Computed values

Q: What does HSE06@PBE give for a 2D sheet of ordered HfSe0.75S1.25 (biaxially strained in plane by +1.2%)?
A: The electron affinity is 4.74 eV.

Q: What does DFT (PBE) give for D1a WNi4?
A: The volume is 11.7 Å³ per atom.
Experimentally, it has a volume of 11.67 Å³/atom (diffraction).

Task: estimate the PBE+D3(BJ) result for monoclinic ordered Sc2Se1.5Te1.5 (space group Pm).
Answer: mean distance from the Sc site to its first shell of neighbours 2.845 Å

Task: estimate the DFT (PBEsol) result for tetragonal ordered Zr0.5Hf0.5O2 (space group I-4m2) (+3% (001) biaxial strain).
Answer: lattice constant a 4.106 Å, lattice constant c 10.20 Å, density 6.445 g/cm³, mean distance to the nearest neighbour 2.094 Å, shortest distance from Hf to its first shell of neighbours 2.088 Å and longest distance from Hf to its first shell of neighbours 2.097 Å

Q: What does DFT (PBEsol) give for ZrTiO4 (space group Cmmm)?
A: The hole mass (harmonic mean over directions) is 1.990 m_e.

Task: estimate the DFT (PBEsol) result for trigonal ordered Cd0.25Zn0.75S0.75Se0.25 (space group P3m1) (+3% (0001) biaxial strain).
Answer: strain normal to the (0001) plane -1.968 %

Task: estimate the PET-OMat-S (machine-learned potential) result for trigonal Ga3Al3Sb5P (space group P3m1).
Answer: formation energy -0.15 eV per atom

Q: What does GW (G₀W₀@PBE) give for 4H-SiC (space group P63mc) (+4.5% biaxial strain in the (0001) plane)?
A: The calculated smallest direct gap is 3.989 eV.
As measured, unstrained SiC (cubic, F-43m) has a smallest direct gap of 6.0 eV (300 K).

Q: What does DFT (PBE) give for MnPO4 (space group Cmcm) (+2% biaxial strain in the (001) plane)?
A: The lattice constant a is 5.394 Å, the lattice constant b is 7.960 Å, the lattice constant c is 6.422 Å, the density is 3.611 g/cm³, the mean distance to the nearest neighbour is 1.609 Å and the shortest distance from P to its first shell of neighbours is 1.543 Å.
When unstrained MnPO4 (purpurite, Pnma) is measured, the density is 3.4 g/cm³.

Task: estimate the MACE-MPA-0+D3(BJ) (machine-learned potential) result for rhombohedral CuAlTi2O6 (space group R3) (-3% axial strain in the [1-100] direction).
Answer: lowest optical phonon at the zone centre (negative if imaginary) 83.00 cm⁻¹

Task: estimate the DFT (r2SCAN) result for tetragonal BaLaCuBO5 (space group P4bm) ([001]–[100] shear strain: +3%).
Answer: mean distance to the nearest neighbour 1.853 Å, shortest distance from O to its first shell of neighbours 1.381 Å and longest distance from O to its first shell of neighbours 1.984 Å

Q: What does DFT (PBEsol) give for Pd5CuSn6 (space group P-3m1)?
A: The density is 9.284 g/cm³, the mean distance to the nearest neighbour is 2.694 Å, the lattice constant a is 4.060 Å, the lattice constant c is 16.39 Å and the mean distance from the Pd site to its 8 nearest neighbours is 2.727 Å.

Task: estimate the WC result for rhombohedral ordered Sc0.5In0.5N (space group R-3m) (+2% biaxial (10-10) strain at constant perpendicular cell length).
Answer: calculated band gap 1.50 eV

Task: estimate the optB88-vdW result for B1 InN.
Answer: formation energy 0.14 eV per atom
In experiments on InN (P63mc), the formation enthalpy is -0.104 eV/atom (298 K).

Q: What does DFT (PBEsol) give for hexagonal Ta3Al3C5 (space group P6_3/mmc) (pressure: 20 GPa)?
A: The change in volume is -6.829 %.

Q: What does PBE0@PBE give for tetragonal HfO2 (-1.6% (001) biaxial strain)?
A: The calculated band gap is 7.17 eV.
Experimentally, unstrained HfO2 (P21/c) has a band gap of 5.9 eV.